First-principles data

crystal & space group & system & expt. & functional & remark & result \\
\hline
In6N3PAs2 & P31m & at 4 GPa & - & r2SCAN meta-GGA & - & length of lattice vector a 6.603 Å; c-axis lattice parameter 6.420 Å; density ρ 6.247 g/cm³; nearest-neighbor distance averaged over all atoms 2.262 Å; distance from nitrogen to the closest atom in its first coordination shell 2.148 Å; maximum distance from N to its first-shell neighbors 2.270 Å \\
hafnium molybdenum nitride HfMo2N2 & Immm & - & - & PBEsol+DMFT & - & largest persistent d-electron local moment in the paramagnet 0.132 Bohr magnetons; max. d-shell μ_inst 1.724 Bohr magnetons; mass enhancement m*/m 1.159 \\
ZnCd3SeTe3 & Cm & - & - & GGA-PBEsol & without LO-TO splitting & top zone-centre optical mode 188 1/cm \\
calcium cadmium phosphide Ca2CdP2 & P3m1 & - & - & GGA-PBEsol & - & ΔH_f -0.9 eV atom⁻¹ \\
LiSeSbS & Pm & on the lattice of LiSeAsS & - & WC & - & near-Fermi-level density of states (DOS, window half-width ≈ 0.2 eV) 0.021 states/eV per atom \\
barium sulfide BaS2 & Immm & - & BaS2 (C2/c): volume = 29.04 Å³/atom (diffraction) & N12 & - & cell volume per atom 30 Å^3/atom \\
Co4GaSn3 & Pmmm & - & - & r2SCAN+rVV10 & - & cell volume per atom 14 Å^3/atom \\
TaCu3SSe3 & R3m & - & - & HSE06 hybrid DFT & - & calculated minimum direct band gap 3.096 eV \\
B6PAs3Sb2 & P3m1 & - & - & DFT-LDA & doubtful: it includes the strain energy of another functional's geometry & ΔH_f 0.1 eV atom⁻¹ \\
calcium copper phosphide CaCu4P2 & R-3m & biaxially strained by +1% in the (0001) plane, cell otherwise fixed & - & r2SCAN meta-GGA & - & near-Fermi-level density of states (DOS, window half-width ≈ 0.2 eV) 0.173 states/eV per atom; strain-induced change in total energy 2.539 meV per atom; average in-plane stress (tensile positive) 2.697 GPa \\
SiGeO4 & I-4m2 & - & - & GGA-PBEsol & - & ΔH_f -2.2 eV atom⁻¹ \\
MgLa4Zn intermetallic & P4/mmm & - & - & GGA-PBEsol & - & lowest zone-center optical phonon frequency (negative if imaginary) 39.09 1/cm \\
LaAu4Pd intermetallic & F-43m & - & - & TM & - & cell volume per atom 19 Å^3/atom \\
CSi5 & Imm2 & - & - & PET-OMAD-S (machine-learned potential) & - & ΔH_f 0.1 eV atom⁻¹ \\
Al2GaInSb2As2 & Cm & uniaxially strained by +2.4% along [010] & - & PET-MAD-S 1.6 (machine-learned potential) & - & strain-induced change in total energy 3.561 meV per atom; tension-positive uniaxial stress 1.751 GPa \\
scandium yttrium nitride Sc4Y3N7 & Immm & - & - & GGA-PBEsol & - & lowest zone-center optical phonon frequency (negative if imaginary) 111.4 1/cm \\
sodium silver indium sulfide NaAgIn2S4 & I-4 & in the unit cell of NaAgGa2S4 & - & HSE06 hybrid DFT & - & calculated E_g 2.5 eV \\
Ti5Ir intermetallic & Cmmm & - & - & MS-PBEl & - & calculated E_g 0.0 eV \\
Na2HOCl & P21/m & - & - & GGA-PBEsol & - & ε_s 7 \\
MnP-type NiSi & - & (100) in-plane biaxial strain of -1% & unstrained NiSi (Pnma): band gap = 0 eV (metallic, no gap) & HSE06 hybrid DFT & - & calculated E_g 0.0 eV \\
BaZnSn & C2/m & - & - & GGA-PBEsol & - & density ρ 6.434 g/cm³; nearest-neighbor distance averaged over all atoms 2.968 Å; length of lattice vector a 11.48 Å; b-axis length 4.975 Å; c-axis lattice parameter 8.088 Å; β angle of the conventional unit cell 134.1 degrees \\
Al6P3AsSb2 & P3m1 & - & - & r2SCAN meta-GGA & - & ΔH_f -0.5 eV atom⁻¹ \\
Sc3Ru2Ir & P4/mmm & - & - & HSE06 hybrid DFT & - & near-Fermi-level density of states (DOS, window half-width ≈ 0.2 eV) 0.414 states/eV per atom \\
calcium platinum silver germanide CaPtAgGe2 & I-4m2 & - & - & HSE06 hybrid DFT & - & cell volume per atom 20 Å^3/atom \\
Hf3C2F & P-3m1 & in the unit cell of Hf3C2N & - & HSE06 hybrid DFT & - & calculated E_g 0.0 eV \\
Hg5MgSe4Te2 & P3m1 & (0001) in-plane biaxial strain of -2% & - & DFT-LDA & - & strain-induced change in total energy 6.358 meV per atom; average in-plane stress (tensile positive) -1.691 GPa \\
SnWMoS6 & Cm & +1% uniaxial strain along [010] & - & rVV10 & - & cell volume per atom 21 Å^3/atom \\
scandium indium nitride ScInN2 & Pmmn & - & - & OFR2 & - & ΔH_f -1.1 eV atom⁻¹ \\
platinum silicide PtSi2 & Fm-3m & - & - & GAM & - & lowest zone-center optical phonon frequency (negative if imaginary) 284.1 1/cm \\
scheelite WSrO4 & - & - & - & HSE06 hybrid DFT & - & calculated E_g 6.0 eV \\
MgPt5 intermetallic & Cmmm & [100] axis strained by +1.5%, remaining dimensions unchanged & - & EAM (force field) & - & strain-induced change in total energy 2.828 meV per atom; tension-positive uniaxial stress 3.748 GPa \\
barium aluminum selenide BaAl2Se4 & I4/m & - & - & GGA-PBEsol & - & calculated E_g 2.6 eV \\